## L12 MnNi3 [Pm-3m]
r2SCAN results
density of states within about 0.4 eV of the Fermi energy: 0.648 states/eV per atom
electron spin polarization in an energy window around EF: -25.38 %
largest single-site spin moment (m_max): 3.620 Bohr magnetons
experimental value: ordered moment = 3.18 μB (for Mn, ordered alloy, average Mn moment)

## Cu2C3S3 [P-1], Pd substituting for Cu (site 3 of 3), 1 in 8
SG4 results
density of states within about 0.4 eV of the Fermi energy: 0.267 states/eV per atom

## La2Ni4GaSi3 [P-4m2], neutral silicon vacancy (V_{Si}) (4-fold site), cell size N_atoms = 30
r2SCAN results
density of states within about 0.4 eV of the Fermi energy: 0.736 states/eV per atom

## Be2Hf [Cmmm]
optB86b-vdW results
density of states within about 0.4 eV of the Fermi energy: 0.592 states/eV per atom

## Pd5Al3 [Pbam]
r²SCAN+SOC results
density of states within about 0.4 eV of the Fermi energy: 0.321 states/eV per atom

## plutonium tribromide [Cmcm], cadmium dopant on a plutonium site (Cd_{Pu}), 1-in-6 replacement
rVV10 results
remark: doubtful
density of states within about 0.4 eV of the Fermi energy: 0.979 states/eV per atom
electron spin polarization in an energy window around EF: 99.91 %

## CaCu4In [F-43m], strontium dopant on a calcium site (Sr_{Ca}), 1-in-4 replacement
PBEsol results
density of states within about 0.4 eV of the Fermi energy: 0.435 states/eV per atom

## CsCl-type PdMg [Pm-3m]
AM05 results
density of states within about 0.4 eV of the Fermi energy: 0.385 states/eV per atom

## η-Mn3N2 [I4/mmm]
PBEsol results
remark: not the ground state
density of states within about 0.4 eV of the Fermi energy: 0.748 states/eV per atom
electron spin polarization in an energy window around EF: -17.75 %
largest single-site spin moment (m_max): 2.446 Bohr magnetons
experimental value: ordered moment = 3.4 μB (for Mn, 11 K, neutron powder diffraction)

## TiPdGe [P-62m], Nb substituting for Pd, 11.1% Nb
HSE06 results
density of states within about 0.4 eV of the Fermi energy: 0.381 states/eV per atom

## Sr2PtZn3Ga4 [P-4m2], neutral Zn vacancy (4-fold site), 30-atom cell
r2SCAN results
density of states within about 0.4 eV of the Fermi energy: 0.422 states/eV per atom

## Si3C2Ge [P-4m2], neutral carbon self-interstitial (C_{i}), cell size N_atoms = 48
HSEsol results
density of states within about 0.4 eV of the Fermi energy: 0.134 states/eV per atom

## SrMgZnGa2 [I-4m2], Li substituting for Ga, 1 in 10
r²SCAN+SOC results
density of states within about 0.4 eV of the Fermi energy: 0.431 states/eV per atom

## CoAl7 [P2/m], gallium dopant on an aluminum site (Ga_{Al}) (site 2 of 5), 1-in-28 replacement
PBEsol results
density of states within about 0.4 eV of the Fermi energy: 0.463 states/eV per atom

## Hf2Fe2Zn [P4/mbm], copper dopant on an iron site (Cu_{Fe}), 1-in-12 replacement
r2SCAN results
density of states within about 0.4 eV of the Fermi energy: 0.731 states/eV per atom
electron spin polarization in an energy window around EF: -6.11 %
total spin moment per cell: 15.67 Bohr magnetons
largest single-site spin moment (m_max): 1.988 Bohr magnetons

## Cu3FeSe4 [P-43m]
r2SCAN results
density of states within about 0.4 eV of the Fermi energy: 0.448 states/eV per atom
electron spin polarization in an energy window around EF: 68.74 %
largest single-site spin moment (m_max): 3.147 Bohr magnetons

## RhPdNi2Ge2 [P4mm]
r2SCAN results
density of states within about 0.4 eV of the Fermi energy: 0.424 states/eV per atom

## TiMo2Si2C5 [P3m1]
PBEsol results
density of states within about 0.4 eV of the Fermi energy: 0.509 states/eV per atom

## Y2PtPd5 [Pbam], neutral krypton in an interstitial position (Kr_{i}), cell size N_atoms = 32
HSE06 results
density of states within about 0.4 eV of the Fermi energy: 0.242 states/eV per atom

## orthorhombic dichromium boride
PBEsol results
density of states within about 0.4 eV of the Fermi energy: 0.808 states/eV per atom

## Ti4N [Cmmm], neutral nitrogen self-interstitial (N_{i}), cell size N_atoms = 30
PBEsol results
density of states within about 0.4 eV of the Fermi energy: 0.844 states/eV per atom

## Sr2Mg4SnGe3 [C222]
r2SCAN results
remark: doubtful
density of states within about 0.4 eV of the Fermi energy: 0.178 states/eV per atom

## MnAl12 [Im-3]
HSE06 results
density of states within about 0.4 eV of the Fermi energy: 0.233 states/eV per atom

## Pt3Ag [R-3m]
r2SCAN results
density of states within about 0.4 eV of the Fermi energy: 0.775 states/eV per atom

## Ti5Zn2Ga5 [C2/m]
HSE06 results
density of states within about 0.4 eV of the Fermi energy: 0.386 states/eV per atom

## TiCu4ZnAl2 [P4/mmm], Ga substituting for Zn, 1 in 4
PBEsol results
density of states within about 0.4 eV of the Fermi energy: 0.390 states/eV per atom

## delta′-dititanium nitride, lanthanum dopant on a titanium site (La_{Ti}), 1-in-20 replacement
PBEsol results
density of states within about 0.4 eV of the Fermi energy: 0.567 states/eV per atom

## Ru3PtAl4 [Pmmm], Cd substituting for Al (next to 6 Al and 8 Ru), 1 in 16
r²SCAN+SOC results
density of states within about 0.4 eV of the Fermi energy: 0.543 states/eV per atom

## Y2Co3AlGe4 [P-4m2]
optB88-vdW results
density of states within about 0.4 eV of the Fermi energy: 0.680 states/eV per atom
electron spin polarization in an energy window around EF: -5.63 %
largest single-site spin moment (m_max): 0.233 Bohr magnetons

## β-MoNi4
SCAN results
density of states within about 0.4 eV of the Fermi energy: 1.037 states/eV per atom

## Ti5Ru [P6_3/mmc]
r2SCAN results
density of states within about 0.4 eV of the Fermi energy: 1.323 states/eV per atom

## Sr2Cu3O5 [Cmmm], cobalt dopant on a copper site (Co_{Cu}) (site 1 of 2), 1-in-12 replacement
PBEsol results
density of states within about 0.4 eV of the Fermi energy: 0.339 states/eV per atom
electron spin polarization in an energy window around EF: -27.18 %
total spin moment per cell: 2.487 Bohr magnetons
largest single-site spin moment (m_max): 1.637 Bohr magnetons